## NbMo (Pm3̄m, no. 221)
r²SCAN results
density of states within about 0.2 eV of the Fermi level: 0.551 states/eV per atom
mean Fermi velocity: 8.794 10⁵ m/s
energy relative to the P2/m structure: -65.74 meV/atom

## TiCrC₂ (R3̄m, no. 166), +2% strain applied along the [112̄0] axis
GGA-PBE results
remark: doubtful
density of states within about 0.2 eV of the Fermi level: 0.547 states/eV per atom
mean Fermi velocity: 2.647 10⁵ m/s
energy relative to the unstrained cell: 5.100 meV/atom
uniaxial stress, positive in tension: 8.655 GPa

## SrAgMnAs2 (I-4m2)
r²SCAN results
density of states within about 0.2 eV of the Fermi level: 0.257 states/eV per atom
spin polarisation near the Fermi level: 73.73 %
largest spin moment on one atom: 4.064 μB

## NiZnSb (F-43m), +1.5% uniaxial strain along [111]
rSCAN results
density of states within about 0.2 eV of the Fermi level: 0.353 states/eV per atom
mean Fermi velocity: 8.859 10⁵ m/s

## V₂ZnAl (P4/mmm, no. 123), using the Mn₂ZnAl cell parameters
PW91 results
density of states within about 0.2 eV of the Fermi level: 0.643 states/eV per atom
mean Fermi velocity: 3.244 10⁵ m/s

## NbMn₂Al (Fm3̄m, no. 225), using the VMn₂Al cell parameters
GGA-PBE results
density of states within about 0.2 eV of the Fermi level: 0.726 states/eV per atom
mean Fermi velocity: 2.530 10⁵ m/s
spin polarisation near the Fermi level: -86.84 %
largest spin moment on one atom: 1.097 μB

## NiO (nickel oxide) (F4̄3m, no. 216)
GGA-PBE results
density of states within about 0.2 eV of the Fermi level: 0.920 states/eV per atom
mean Fermi velocity: 2.716 10⁵ m/s
spin polarisation near the Fermi level: -40.34 %
largest spin moment on one atom: 1.330 μB
expt.: NiO (Fm-3m): ordered moment = 1.93 μB (for Ni)

## Ge₇C (P4̄3m, no. 215), (001) biaxial strain, ε = +3%
GGA-PBE results
density of states within about 0.2 eV of the Fermi level: 0.121 states/eV per atom

## Ga2SbPAs2 (I-4m2), on the lattice of Ga2AlPAs2
GGA-PBEsol results
density of states within about 0.2 eV of the Fermi level: 0.458 states/eV per atom

## Pb₂ZrNbO₆ (P4/mmm, no. 123), +3% strain along [001], no Poisson relaxation
GGA-PBEsol results
density of states within about 0.2 eV of the Fermi level: 0.338 states/eV per atom
energy relative to the unstrained cell: 11.08 meV/atom
uniaxial stress, positive in tension: 8.431 GPa

## YNbSe₂Te₂ (P6̄m2, no. 187), at 4 GPa
rev-vdW-DF2 results
density of states within about 0.2 eV of the Fermi level: 0.982 states/eV per atom

## MnPd₃ (Pm3̄m, no. 221)
optB88-vdW results
density of states within about 0.2 eV of the Fermi level: 0.909 states/eV per atom
mean Fermi velocity: 3.516 10⁵ m/s
spin polarisation near the Fermi level: -16.01 %
largest spin moment on one atom: 4.076 μB
expt.: MnPd3 (I4/mmm): ordered moment = 4 μB (powder, for Mn, neutron diffraction)